First-principles data

Crystal & Space group & Case & measured & Functional & Remark & Result \\
\hline
CsNiCl3 & P63/mmc & - & optical gap 3.51 eV (powder, diffuse reflectance) & HSE06 & doubtful & calculated widest gap in the density of states around E$_F$ 4.118 eV \\
monoclinic ordered AlP$_{0.5}$As$_{0.5}$ & Cm & neutral aluminum vacancy (V$_{Al}$) (site 1 of 6), cell size N$_{atoms}$ = 48 & - & LDA & - & calculated widest gap in the density of states around E$_F$ 1.089 eV; calculated gap between the highest occupied and lowest unoccupied levels 0.000 eV \\
TiPBr & P3m1 & Ge substituting for P, 1 in 9 & - & r2SCAN+rVV10 & - & calculated widest gap in the density of states around E$_F$ 0.711 eV; calculated gap between the highest occupied and lowest unoccupied levels 0.000 eV \\
triclinic ordered Cd$_{0.5}$Zn$_{0.5}$Te & P1 & antimony on the zinc site (Sb$_{Zn}$) (site 2 of 2), 1 out of 8 & - & HSE06@PBE & - & calculated widest gap in the density of states around E$_F$ 0.734 eV; calculated gap between the highest occupied and lowest unoccupied levels 0.734 eV; total spin moment per cell 1 Bohr magnetons; largest atomic spin magnetic moment 0.241 Bohr magnetons \\
monoclinic CaCdBi$_4$O$_{12}$ & Pm & neutral bismuth vacancy (V$_{Bi}$) (site 1 of 2), cell size N$_{atoms}$ = 36 & - & HSEsol & - & calculated widest gap in the density of states around E$_F$ 0.917 eV; calculated gap between the highest occupied and lowest unoccupied levels 0.917 eV; total spin moment per cell 5 Bohr magnetons; largest atomic spin magnetic moment 0.801 Bohr magnetons \\
W4S4Se3Te & Pm & Cr substituting for W (site 2 of 4), 25% Cr & - & LDA & - & calculated widest gap in the density of states around E$_F$ 0.310 eV; calculated gap between the highest occupied and lowest unoccupied levels 0.310 eV \\
tetragonal HfO$_2$ (hafnium dioxide) & P4$_2$/nmc & yttrium on the hafnium site (Y$_{Hf}$), +0.75% biaxial strain in the (001) plane, 1/8 doping & undoped HfO2 (phase not stated): band gap 6.0 eV & HSE06 & - & calculated widest gap in the density of states around E$_F$ 6.030 eV; calculated gap between the highest occupied and lowest unoccupied levels 0.000 eV; total spin moment per cell 1 Bohr magnetons; largest atomic spin magnetic moment 0.079 Bohr magnetons \\
rock-salt strontia & - & - & band gap 6.0 eV (NaCl type, approximate) & WC & - & calculated widest gap in the density of states around E$_F$ 3.175 eV; calculated gap between the highest occupied and lowest unoccupied levels 3.175 eV \\
monoclinic ordered SnS$_{1.25}$Se$_{0.75}$ & Pm & - & SnS1.25Se0.75 (alloy, P-3m1): optical gap 1.71 eV (300 K, piezoreflectance) & HSE06@PBE & - & calculated widest gap in the density of states around E$_F$ 1.068 eV; calculated gap between the highest occupied and lowest unoccupied levels 1.068 eV \\
monoclinic Hf$_2$Sn$_6$PS$_{15}$ & Cm & pair in the far arrangement & - & PBE & doubtful & calculated widest gap in the density of states around E$_F$ 0.365 eV \\
Zn2SSe & P-4m2 & under +0.5% of biaxial strain in the (001) plane & - & PBE & - & calculated widest gap in the density of states around E$_F$ 1.471 eV; calculated gap between the highest occupied and lowest unoccupied levels 1.471 eV \\
trigonal Ga$_2$AlAs$_3$ & P3m1 & - & - & PBE & - & calculated widest gap in the density of states around E$_F$ 0.685 eV; calculated gap between the highest occupied and lowest unoccupied levels 0.685 eV \\
monoclinic LuScSi$_2$O$_7$ & C2 & neutral silicon vacancy (V$_{Si}$), cell size N$_{atoms}$ = 33 & - & HSE06+D3(BJ) & - & calculated widest gap in the density of states around E$_F$ 3.233 eV; calculated gap between the highest occupied and lowest unoccupied levels 2.329 eV; total spin moment per cell 4 Bohr magnetons; largest atomic spin magnetic moment 0.857 Bohr magnetons \\
orthorhombic ordered Ge$_{0.25}$Si$_{0.75}$ & Cmcm & - & - & HSE06@PBE & - & calculated widest gap in the density of states around E$_F$ 1.026 eV; calculated gap between the highest occupied and lowest unoccupied levels 1.026 eV \\
monoclinic TiSiC$_2$ & Cm & nitrogen on the carbon site (N$_{C}$) (site 3 of 10), 1 out of 20 & - & r2SCAN & - & calculated widest gap in the density of states around E$_F$ 1.235 eV; calculated gap between the highest occupied and lowest unoccupied levels 0.000 eV \\
orthorhombic BiSeBr (bismuth selenide bromide) & Pnma & neutral hydrogen in an interstitial position (H$_{i}$), cell size N$_{atoms}$ = 24 & undoped BiSeBr (Pnma): band gap 1.5 eV (experimental value quoted from Springer Materials) & PBE+D3(BJ) & - & calculated widest gap in the density of states around E$_F$ 1.278 eV; calculated gap between the highest occupied and lowest unoccupied levels 0.000 eV \\
skippenite (Bi$_2$Se$_2$Te) & R-3m & - & Bi2Se2Te (alloy, R-3m): band gap 0.25 eV (ARPES at 10-80 K) & optB86b-vdW & - & calculated widest gap in the density of states around E$_F$ 0.537 eV; calculated gap between the highest occupied and lowest unoccupied levels 0.537 eV \\
lucabindiite (KAs$_4$O$_6$Cl) & - & silicon on the arsenic site (Si$_{As}$), 1 out of 12 & - & HSE06@PBE & - & calculated widest gap in the density of states around E$_F$ 2.799 eV; calculated gap between the highest occupied and lowest unoccupied levels 2.799 eV; total spin moment per cell 1 Bohr magnetons; largest atomic spin magnetic moment 0.264 Bohr magnetons \\
4H-carborundum & - & bismuth on the silicon site (Bi$_{Si}$) (site 1 of 2), 1 out of 16 & undoped SiC (4H, P63mc): band gap 3.26 eV (300 K) & PBE & - & calculated widest gap in the density of states around E$_F$ 1.968 eV; calculated gap between the highest occupied and lowest unoccupied levels 0.000 eV \\
Mg2Cd2STe3 & Pmm2 & neutral Cd vacancy (next to 4 Te), 32-atom cell & - & PBEsol & - & calculated widest gap in the density of states around E$_F$ 1.005 eV; calculated gap between the highest occupied and lowest unoccupied levels 0.000 eV \\
orthorhombic Sr$_2$HfO$_4$ & Pbam & barium on the strontium site (Ba$_{Sr}$), 1 out of 8 & - & HSE06@PBE & - & calculated widest gap in the density of states around E$_F$ 4.991 eV; calculated gap between the highest occupied and lowest unoccupied levels 4.991 eV \\
trigonal Ga$_2$AlP$_3$ & P3m1 & neutral gallium vacancy (V$_{Ga}$) (site 3 of 4), cell size N$_{atoms}$ = 48 & - & MS2 & - & calculated widest gap in the density of states around E$_F$ 1.285 eV; calculated gap between the highest occupied and lowest unoccupied levels 0.000 eV \\
monoclinic Hf$_3$Zr$_2$S$_9$Se & Cm & arsenic on the sulfur site (As$_{S}$) (site 4 of 9), 1 out of 18 & - & r2SCAN+D3(BJ)-ATM & - & calculated widest gap in the density of states around E$_F$ 0.544 eV; calculated gap between the highest occupied and lowest unoccupied levels 0.000 eV \\
polar orthorhombic zirconium oxide & - & sulfur on the oxygen site (S$_{O}$) (3-fold site), 1 out of 16 & undoped ZrO2 (P21/c): band gap 5.5 eV & HSE06@PBE & - & calculated widest gap in the density of states around E$_F$ 4.575 eV; calculated gap between the highest occupied and lowest unoccupied levels 4.575 eV \\
willemite-II trisilicon tetranitride & - & neutral oxygen in an interstitial position (O$_{i}$), cell size N$_{atoms}$ = 28 & undoped Si3N4 (amorphous): band gap 5.0 eV (approximate value) & mBJ & - & calculated widest gap in the density of states around E$_F$ 4.729 eV; calculated gap between the highest occupied and lowest unoccupied levels 4.729 eV \\
orthorhombic ordered Sn$_{0.75}$Ge$_{0.25}$O$_2$ & Cmmm & - & - & HSEsol & - & calculated widest gap in the density of states around E$_F$ 2.708 eV; calculated gap between the highest occupied and lowest unoccupied levels 2.708 eV \\
β-indium(II) selenide & P6$_3$/mmc & iodine on the selenium site (I$_{Se}$), 1 out of 16 & undoped InSe (P63/mmc): band gap 1.27 eV (300 K, optical absorption) & r2SCAN+D3(BJ)-ATM & - & calculated widest gap in the density of states around E$_F$ 0.811 eV; calculated gap between the highest occupied and lowest unoccupied levels 0.000 eV \\
orthorhombic ordered Hf$_{0.5}$Ti$_{0.5}$O$_2$ & Pmc2$_1$ & neutral hafnium vacancy (V$_{Hf}$), cell size N$_{atoms}$ = 24 & Hf0.5Ti0.5O2 (orthorhombic, Pbcn): optical gap 3.42 eV (film, annealed, indirect allowed transition, XPS Hf:Ti 0.38:0.62, optical absorption) & r2SCAN+rVV10 & - & calculated widest gap in the density of states around E$_F$ 1.686 eV; calculated gap between the highest occupied and lowest unoccupied levels 1.438 eV \\
monoclinic Cd$_5$S$_2$SeTe$_2$ & Cm & neutral selenium-on-sulfur antisite defect (Se$_{S}$) (site 1 of 2), cell size N$_{atoms}$ = 30 & - & LAK & - & calculated widest gap in the density of states around E$_F$ 0.672 eV; calculated gap between the highest occupied and lowest unoccupied levels 0.672 eV \\
trigonal CdZnSSe & P3m1 & neutral cadmium vacancy (V$_{Cd}$) (next to 3 S and 1 Se), cell size N$_{atoms}$ = 32 & Cd0.5Zn0.5S0.5Se0.5 (wurtzite, P63mc): band gap 2.45 eV (film, 300 K, optical transmission) & LDA & - & calculated widest gap in the density of states around E$_F$ 0.836 eV; calculated gap between the highest occupied and lowest unoccupied levels 0.000 eV \\
Ge5Si3 & Cm & neutral Ge-on-Si antisite (site 1 of 6), 32-atom cell & - & r2SCAN0 & - & calculated widest gap in the density of states around E$_F$ 1.457 eV; calculated gap between the highest occupied and lowest unoccupied levels 1.457 eV \\
zinc-blende ZnTe & - & gallium on the zinc site (Ga$_{Zn}$), 1 out of 16 & undoped ZnTe (zinc blende, F-43m): band gap 2.25 eV & r2SCAN & - & calculated widest gap in the density of states around E$_F$ 1.361 eV; calculated gap between the highest occupied and lowest unoccupied levels 0.000 eV \\